Calculated properties

crystal  symmetry  case  method  remark  result  lab value
ordered Cd₀.₅Zn₀.₅O  R3m  (0001)-plane biaxial strain: -1%  PBE+D3(BJ)  -  volume 13.9 Å³/atom  -
Hf₄GeAlC₂  P6̄m2  -  SevenNet-l3i5 (machine-learned potential)  -  elastic constant C44 69.98 GPa  -
Cd₄S₂SeTe  Pm  -  PBE+D3(BJ)  -  volume 28.3 Å³/atom  -
anatase-type SnO₂  -  -  revPBE+D3(BJ)  doubtful  hole mass (harmonic mean over directions) 3.192 m_e  -
Ru₂LaNaO₆  I4̄2m  (001)-plane biaxial strain: -1.6%  DFT (PBE)  -  volume 11.7 Å³/atom  -
Tl₂Ge₂Cl₃Br₃  P4̄m2  -  HSE06@PBE  -  theoretical smallest direct gap 0.693 eV  -
β-Si3N4  P63/m  -0.8% biaxial strain in the (10-10) plane  non-SCC DFTB (tight binding)  -  energy relative to the unstrained cell 2.083 meV/atom; mean in-plane stress, positive in tension -4.008 GPa  -
AlGaInAs₃  P3m1  -  r2SCAN+D3(BJ)  -  elastic Debye temperature 321.6 K  -
PdCo₄  Cmcm  uniaxial [100] strain of +1.5%  SevenNet-l3i5 (machine-learned potential)  -  volume 12.1 Å³/atom  -
Sn₂Ag₃Pd₃  Pmm2  -  MACE-MPA-0 (machine-learned potential)  -  shear modulus (Hill average) 21.14 GPa; Young's modulus (Hill average) 58.98 GPa; Poisson's ratio (Hill average) 0.395; longitudinal speed of sound in a polycrystal 3.447 km/s; transverse speed of sound in a polycrystal 1.435 km/s; elastic Debye temperature 185.1 K  -
ZnPbSSe  P3m1  -  DFT (PBE)  -  hole mass (harmonic mean over directions) 0.485 m_e  -
2H-SiC  P63mc  -  AM05  without LO-TO splitting  top optical phonon 833 cm-1  SiC (3-layer polytype, F-43m): highest zone-centre phonon = 795 cm⁻¹ (Raman)
ordered Ge₀.₅Si₂.₅N₄  I4̄  (110)-plane biaxial strain: +3%  GFN1-xTB (tight binding)  -  theoretical band gap 4.01 eV  -
SiGe  Pmna  -2% biaxial strain in the (001) plane  GFN1-xTB (tight binding)  doubtful: the gap is so narrow that the bands may be crossed or inverted  theoretical band gap 0.10 eV  Si0.5Ge0.5 (alloy, amorphous): optical gap = 1.43 eV (film, hydrogenated a-Si,Ge:H, about 50 at.% Ge, magnetron sputtered, Tauc plot)
B2 AlIr  -  at 2.5 GPa  SCAN  -  theoretical band gap 0.00 eV  -
ordered Ta₀.₅Nb₀.₅Bi  Imm2  -  DFT (r2SCAN)  doubtful: it includes the strain energy of another functional's geometry  energy of formation 0.44 eV/atom  -
ScCuCs₂Br₆  P4/mmm  -  WC  -  volume 30.3 Å³/atom  -
WGeSi  C2/m  (010)-plane biaxial strain: -1.2%  DFT (r2SCAN)  -  lattice constant a 12.51 Å; lattice constant b 3.291 Å; lattice constant c 8.529 Å; density 11.25 g/cm³; mean distance to the nearest neighbour 2.590 Å; shortest distance from Ge to its first shell of neighbours 2.592 Å  -
ordered ZnTe₀.₂₅Se₀.₇₅  P4̄3m  -  PET-OMat-S+D3(BJ) (machine-learned potential)  -  longitudinal speed of sound in a polycrystal 4.141 km/s; transverse speed of sound in a polycrystal 2.190 km/s; elastic Debye temperature 252.6 K  -
CrBiO₃  R32  uniaxial [0001] strain of -2%  DFT (PBE)  -  largest spin moment on one atom 3.026 μB  unstrained CrBiO3 (C2/c): ordered moment = 2.55 μB (for Cr, by neutron diffraction)
Mn₂KAs₂  I4/mmm  -  DFT (PBEsol)  not the ground state  theoretical band gap 0.00 eV  -
RbF  F4̄3m  -  MACE-MPA-0 (machine-learned potential)  -  shear modulus (Hill average) 2.08 GPa; Young's modulus (Hill average) 6.01 GPa; energy relative to the rocksalt structure 93.50 meV/atom; Poisson's ratio (Hill average) 0.445  RbF (Fm-3m): shear modulus = 12.7 GPa (single crystal, Voigt-Reuss-Hill average of single-crystal constants); RbF (NaCl structure, Fm-3m): Young's modulus = 33.35 GPa (polycrystal, 298 K, Voigt-Reuss-Hill average of single-crystal constants, from single-crystal elastic constants); RbF (rock salt, Fm-3m): Poisson's ratio = 0.303 (single crystal, 300 K, Hill average from single-crystal constants, ultrasonic pulse)
Al₁₂CuRu  Amm2  at 5 GPa  DFT (r2SCAN)  -  density of states within about 0.4 eV of the Fermi level 0.371 states/eV per atom  -
SnCl₃  P3̄1m  -  rev-vdW-DF2  -  energy of formation -0.98 eV/atom  -
Sn₃Si₄Ge₇  R3m  (0001)-plane biaxial strain: +0.8%  DFT (PBE)  -  volume 25.5 Å³/atom  -
CoMnP  P-62m  +1.5% uniaxial strain along [1-100], other dimensions held  DFT (PBEsol)  -  density of states within about 0.2 eV of the Fermi level 0.574 states/eV per atom; spin polarisation near the Fermi level -27.96 %; largest spin moment on one atom 2.696 μB; energy relative to the unstrained cell 2.628 meV/atom; uniaxial stress, positive in tension 5.355 GPa  -
NaLiTaNbO6  R3  +2.4% biaxial strain in the (0001) plane  DFT (PBE)  -  strain normal to the (0001) plane -1.175 %  -
ordered Sn₀.₅Ge₀.₅Se₂  -  freestanding sheet, biaxially strained in plane by -2.4%  SCAN  -  electron affinity 5.40 eV  -
In2GaAs2Sb  Imm2  -  DFT (PBEsol)  -  energy of formation -0.18 eV/atom  -
PbCdTe2  I4/mcm  -  HSE06@PBE  -  theoretical smallest direct gap 0.804 eV  -
2H-InCuO₂  P6₃/mmc  (0001)-plane biaxial strain: -1%  DFT (PBEsol)  doubtful  shortest distance from Cu to its first shell of neighbours 1.839 Å; longest distance from Cu to its first shell of neighbours 1.839 Å  -
CaH₁₂O₆I₂  P321  with the lattice vectors of CaH₁₂O₆Br₂  DFT (PBEsol)  -  mean distance to the nearest neighbour 1.197 Å; mean distance from the I site to its 6 nearest neighbours 2.405 Å  -